Calculated properties

crystal, symmetry, case, functional, remark, result, expt.
BaVPO6, #149, -, B3PW91, -, calculated E_gap 3.22 eV, -
AuInPd2, #25, -, HSE06, -, E_f -0.42 eV per atom, -
K2NiF4-type rubidium tetrafluorozincate, #139, -, PBEsol, -, cell volume per atom 16.6 Å³ per atom, -
LN-type zinc tin trioxide, -, +0.75% [0001] uniaxial strain, SevenNet-l3i5 (machine-learned potential), -, "total energy per atom referenced to zero strain 0.356 meV/atom; uniaxial stress (+ tensile, − compressive) 1.298 GPa", -
Sn4S5Se3, Pm, -, HSE06+D3(BJ), -, calculated smallest valence-to-conduction band gap at the same k-point 1.744 eV; hole effective mass m_h* harmonically averaged over directions 0.533 m_e, "SnS1.25Se0.75 (alloy, P-3m1): optical gap = 1.71 eV (300 K, piezoreflectance)"
SnSe2 (stannic selenide), #166, using the ZrSe2 cell parameters, r2SCAN+rVV10, without LO-TO splitting, ω_max(Γ) 256 cm^-1, -
TiS, P-6m2, -, GFN1-xTB (tight binding), -, frequency of the lowest Γ-point optical mode (negative values denote imaginary frequencies) 240.4 cm^-1, -
Te2Se, #186, pressurized to 1.5 GPa, BEEF-vdW, without LO-TO splitting, ω_max(Γ) 194 cm^-1, -